Computed values

Task: estimate the PBEsol result for Pb2FeO3 in Immm, orthorhombic.
Answer: density of electronic states g(E) within roughly 0.2 eV on either side of the Fermi level 0.441 states/eV per atom, spin polarization near EF -62.88 % and largest local magnetic moment (spin contribution) 2.743 μ_B

Task: estimate the MACE-MPA-0 (machine-learned potential) result for K2BiNbO6 in Pmm2, orthorhombic.
Answer: softest optical mode frequency at q = 0 (negative if unstable) -169.3 cm-1

Q: What does LDA give for HAlO2 in Cmc2_1, orthorhombic (+0.8% biaxial strain in the (010) plane)?
A: The theoretical smallest valence-to-conduction band gap at the same k-point is 5.255 eV.

Task: estimate the PBEsol result for D03 Fe3Ga in Fm-3m, cubic.
Answer: density of electronic states g(E) within roughly 0.2 eV on either side of the Fermi level 0.811 states/eV per atom, Fermi velocity averaged over the Fermi surface 2.583 10⁵ m/s, spin polarization near EF -41.54 % and largest local magnetic moment (spin contribution) 2.365 μ_B
Measurements on it find an ordered moment of 1.7 μB (for Fe).

Q: What does PBE+D3(BJ) give for β-quartz SiO2?
A: The cell volume per atom is 13.8 Å3/atom.
In the lab, SiO2 (P6222) shows a volume of 13.23 Å³/atom (diffraction).

Task: estimate the PBEsol result for tetragonal perovskite PbTiO3.
Answer: elastic constant C44 56.54 GPa, Poisson's ratio (Hill) 0.258, vL (polycrystal) 4.236 km/s, transverse sound velocity vt of the polycrystalline aggregate 2.418 km/s and Debye temperature from elastic wave velocities 343.9 K
Experimentally, it has a C44 of 65 GPa (perovskite, 300 K, Brillouin scattering), a Poisson's ratio of 0.2 (tetragonal perovskite) and a Debye temperature of 337 K (polycrystal, calorimetric, specific heat).

Task: estimate the MACE-MPA-0 (machine-learned potential) result for GeSi3 in P-4m2.
Answer: softest optical mode frequency at q = 0 (negative if unstable) 135.5 cm-1

Q: What does GFN1-xTB (tight binding) give for ordered InP0.5As0.5 in P3m1, trigonal (P3m1 order with 33% unlike pairs)?
A: The relative energy vs. the P3m1 ordering with 17% heteroatomic pairs is -2.574 meV per atom.

Task: estimate the SevenNet-0 (machine-learned potential) result for brookite TiO2 in Pbca (-1.5% biaxial strain in the (100) plane).
Answer: cell volume per atom 10.9 Å3/atom
When unstrained TiO2 (Pbca) is measured, the volume is 10.72 Å³/atom (diffraction).

Task: estimate the LDA (VWN) result for Janus SnSSe in P3m1 (+0.75% biaxial strain in the (0001) plane) (remark: doubtful).
Answer: hole effective mass (harmonic mean over directions) 0.643 m_e

Task: estimate the r²SCAN+rVV10 result for PbMgSe2 in P-6m2.
Answer: formation energy per atom -0.76 eV/atom

Task: estimate the PBEsol result for SnTiO3 in Amm2.
Answer: cell volume per atom 12.4 Å3/atom

Q: What does PBE+D3 give for rhombohedral Sb in R-3m, rhombohedral (+2% biaxial strain in the (0001) plane) (remark: doubtful)?
A: The density of electronic states g(E) within roughly 0.2 eV on either side of the Fermi level is 0.069 states/eV per atom.

Q: What does PBEsol give for a nanosheet of CuInP2Se6 (+2% uniaxial strain along a shortest lattice vector, other dimensions held)?
A: The theoretical Eg is 0.49 eV.

Task: estimate the SevenNet-l3i5 (machine-learned potential) result for PbTiO2Te in Pmm2, orthorhombic (remark: without LO-TO splitting).
Answer: top zone-centre optical mode 776 cm-1

Q: What does PBEsol give for CoRuGeSi in P4mm?
A: The density of electronic states g(E) within roughly 0.2 eV on either side of the Fermi level is 0.714 states/eV per atom and the Fermi velocity averaged over the Fermi surface is 2.397 10⁵ m/s.